CdBe₂Se₃ (Fdd2), Beᵢ; hybrid DFT (HSE06) (remark: further charges may be stable); E(0/2+) - E_VBM 2.44 eV; E_CBM - E(0/2+) 0.90 eV; E(1-/0) - E_VBM 2.67 eV; E_CBM - E(1-/0) 0.67 eV; E(2-/1-) - E_VBM 2.68 eV; E_CBM - E(2-/1-) 0.66 eV
brannerite-type MgV₂O₆, v_Mg, at the defect's most favorable μ limit; r2SCAN with HSE06 band edges; formation energy with the Fermi level at midgap 2.55 eV
Pb₂Ti₃O₈ (311̄) surface (C2/m), O termination above O and Ti; r2SCAN+rVV10; γ_surf 0.6 J m-2
Dy₂ZnS₄ (Pnma), V_Zn; hybrid DFT (HSE06) (remark: further charges may be stable; 4f levels left out); E(2+/4+) - E_VBM 0.18 eV; E_CBM - E(2+/4+) 3.14 eV; E(0/2+) - E_VBM 0.88 eV; E_CBM - E(0/2+) 2.44 eV; E(2-/0) - E_VBM 0.97 eV; E_CBM - E(2-/0) 2.35 eV
Nb₂Ir₂GaSb (I4̄2d), O_Sb, at the defect's most favorable μ limit; r2SCAN with HSE06 band edges (remark: further charges may be stable); defect formation energy at the valence band maximum (q = -1) 5.95 eV
MgO (Fm-3m), Ti on Mg's site; hybrid DFT (HSE06) (remark: shallow levels aren't counted); most positive stable charge state 2 e; lowest stable q 0 e
PdSe (P4₂/mbc), Liᵢ, at the defect's most favorable μ limit; r2SCAN with HSE06 band edges; formation energy with the Fermi level at midgap 0.20 eV
Al2SiO4F2 (Pnma), (010) surface, ending in F over AlO, from the bulk band edges; DFT (r2SCAN); IP 10.0 eV
Cr3Co (Pm-3n), (110) surface, ending in half a plane of Cr over Cr and Co; DFT (r2SCAN); surface energy averaged over both terminations 2.67 J m-2; mean direction-averaged surface stress (tensile positive) -0.4 N/m
Rh₂ZnGe (110) surface (Fm3̄m), Rh₂ZnGe termination above Rh₂ZnGe; DFT (r2SCAN); tensile surface stress τ averaged over in-plane directions 4.7 N/m
SrLaPd₄In₂ (0001) surface (P6̄m2), Pd termination above In and, on the other side, Sr termination above Pd; DFT (r2SCAN); surface energy averaged over both terminations 0.79 J m-2; mean direction-averaged surface stress (tensile positive) 0.2 N/m
Y2Te3 (R-3m), Y vacancy, in the growth that favours it most; r2SCAN+rVV10 with HSE06 band edges (remark: further charges may be stable); defect formation energy at the valence band maximum (q = -3) 4.52 eV
As₂SO₆ (P2₁2₁2); r2SCAN+rVV10; average volume per atom 14 Å³ per atom; vs measured: volume = 14.12 Å³/atom (diffraction)
Sr₂CrN₃ (P1̄), neutral V_N, under N-rich conditions, 2i site with fractional coordinates 0.31, 0.92, 0.49; DFT (r2SCAN); formation energy 2.8 eV
YMgGa (P6̄2m), neutral V_Mg, magnesium chemical potential at its upper limit; DFT (r2SCAN); formation energy 1.7 eV
Y2Mo3O12 (Pba2), Mo on Y's site, site 4c at 0.19 0.5 0.47, in the growth that favours it most; r2SCAN with HSE06 band edges; defect formation energy at the valence band maximum (q = +3) -4.69 eV; defect formation energy at the valence band maximum (q = +2) -3.44 eV; defect formation energy at the valence band maximum (q = +1) -1.44 eV; defect formation energy at the valence band maximum (q = 0) 1.87 eV; defect formation energy at the valence band maximum (q = -1) 7.00 eV
NASICON-type NaHf₂(AsO₄)₃, neutral V_Na, sodium chemical potential at its upper limit; DFT (r2SCAN); formation energy 5.7 eV
ferroelectric LiNbO3 (R3c), In on Li's site; r2SCAN with HSE06 band edges (remark: further charges may be stable); emission FWHM at 300 K for hole capture in charge state +1 0.54 eV
Zr₃Pd₄Bi₂Sb₂ (101) surface (I4̄2m), Bi termination above Pd, from the bulk band edges; DFT (r2SCAN); EA 4.0 eV
Gd1.25La0.75Sn2O7 (Fd-3m), random alloy; DFT (r2SCAN); average magnitude of the local Gd spin moment (atomic spheres) 6.85 Bohr magnetons
ZnSnSb2 (I-42d), (001) surface, ending in half a plane of Sb over ZnSn; r2SCAN+rVV10; tensile surface stress τ averaged over in-plane directions 0.7 N/m
Ti₂Cu (101) surface (I4/mmm), Ti termination above Ti; DFT (r2SCAN); workfunction 3.8 eV
IrSbAs (P21/c), Ge on As's site; hybrid DFT (HSE06); E(1-/0) - E_VBM 0.00 eV; E_CBM - E(1-/0) 1.27 eV
BaMgMnF₇ (010) surface (P2₁/c), F termination above F (out of 3 F), 2 F (out of 3 F) and Mg; r2SCAN+U; γ_surf 0.7 J m-2